Calculated properties

PBEsol gives monoclinic La4Os4AlGa (space group C2, No. 5) a density of 10.77 g/cm^3, an avg. NN distance r_NN of 2.709 Å, a unit-cell edge length a of 9.828 Å, a b of 5.745 Å, a unit cell dimension c of 8.011 Å and a conventional unit cell angle β of 105.5 °.
r2SCAN predicts that trigonal AlIn5As6 (space group P31m, No. 157) (in the AlIn5Sb6 lattice) has an avg. NN distance r_NN of 2.754 Å and an avg. NN distance at the As site (4 neighbors) of 2.812 Å.
PBEsol+D3(BJ) predicts that 2H delafossite CuAlO2 has a V/N of 10 Å3/atom. In experiments on it, the volume is 9.99 Å³/atom (diffraction).
r2SCAN predicts that orthorhombic W3C (space group Pnma, No. 62) (in the Cr3C lattice) has an average DOS within approximately ±0.4 eV of the Fermi level of 0.365 states/eV per atom, a G_Hill of 347.0 GPa, an E_Hill of 935.7 GPa, a polycrystalline Poisson's ratio ν (Hill average) of 0.348, a polycrystalline longitudinal elastic wave velocity v_l of 7.805 km/s and an aggregate shear-wave velocity V_S of 3.764 km/s.
HISS gives orthorhombic La4ZnAg5 (space group Amm2, No. 38) an average DOS within approximately ±0.2 eV of the Fermi level of 0.609 states/eV per atom.
GFN1-xTB (tight binding) predicts that monoclinic NbWS4 (space group Cm, No. 8) has a V/N of 16 Å3/atom.
PBEsol gives rhombohedral CsRbBr2Cl4 (space group R-3m, No. 166) a m_e* of 0.95 m_0.
rVV10 predicts that PbSnMgTe3 (space group C2) has a calculated electronic band gap of 0.0 eV.
HSE06 gives monoclinic RbCoSe2 (space group C2/c, No. 15) a calculated electronic band gap of 0.0 eV.
r2SCAN predicts that Zr3Rh (space group Pm-3n) (on the lattice of Nb3Rh) has a bulk modulus B of 227 GPa.
HSE06+D3 gives tetragonal AsH4Br (space group P4/nmm, No. 129) (in the PH4Br lattice) a calculated electronic band gap of 5.1 eV.
r2SCAN predicts that orthorhombic CaTiF5 (space group Immm, No. 71) (remark: not the ground state) has a V/N of 15 Å3/atom. When CaTiF5 (C2/c) is measured, the volume is 14.94 Å³/atom (293 K, diffraction).
r2SCAN+D3(BJ)-ATM predicts that cubic Ba2RuZnO6 (space group Fm-3m, No. 225) (remark: not the ground state) has an average DOS within approximately ±0.2 eV of the Fermi level of 0.501 states/eV per atom, a spin polarisation in the vicinity of the Fermi level of 100 % and a largest local spin magnetic moment μ_spin of 1.186 μ_B.
SCAN0 predicts that cubic Ar (space group Im-3m, No. 229) (under 2 GPa pressure) has a calculated minimum direct band gap of 11.74 eV. When Ar (fcc, Fm-3m) at ambient pressure is measured, the band gap is 14.2 eV.
PET-MAD-S 1.6 (machine-learned potential) predicts that tetragonal LaRhGa4Si2 (space group P4/mmm, No. 123) has a frequency of the lowest Γ-point optical mode (negative values denote imaginary frequencies) of 75.75 cm^-1.
BLYP predicts that LiTaRhTl (space group F-43m) has a hole conductivity effective mass (directional harmonic mean) of 0.418 m_0, a G_Hill of 40.27 GPa, an E_Hill of 108.9 GPa, a C11 of 155.2 GPa and a C12 of 106.7 GPa.
PBEsol predicts that orthorhombic Zn4SSe3 (space group Pmm2, No. 25) has a hole conductivity effective mass (directional harmonic mean) of 0.269 m_0, a G_Hill of 30.23 GPa, an E_Hill of 79.00 GPa, a polycrystalline Poisson's ratio ν (Hill average) of 0.307 and a polycrystalline longitudinal elastic wave velocity v_l of 4.605 km/s.
r2SCAN gives monoclinic Sn6Te5Se (space group C2/m, No. 12) an avg. NN distance at the Sn site (6 neighbors) of 3.157 Å.
LDA predicts that LiCd2AlSe4 (space group I-4) has a V/N of 24 Å3/atom.
PET-MAD-S 1.6 (machine-learned potential) gives tetragonal SrAu5Zn (space group I-4m2, No. 119) a formation energy from the elements of -0.4 eV/atom.
r2SCAN predicts that Sc8Si4TeSe3 (space group R-3m) has a bulk modulus B of 77 GPa.
PBEsol gives orthorhombic GaAl2BSb4 (space group Imm2, No. 44) a formation energy from the elements of 0.4 eV/atom.
rVV10 predicts that triclinic C4H5N3O5 (space group P-1, No. 2) (ε_biax = -1.2% in the (001) plane) has a calculated minimum direct band gap of 2.463 eV.
PBEsol gives orthorhombic SrPdPt2O6 (space group Cmmm, No. 65) a frequency of the lowest Γ-point optical mode (negative values denote imaginary frequencies) of 104.7 cm^-1.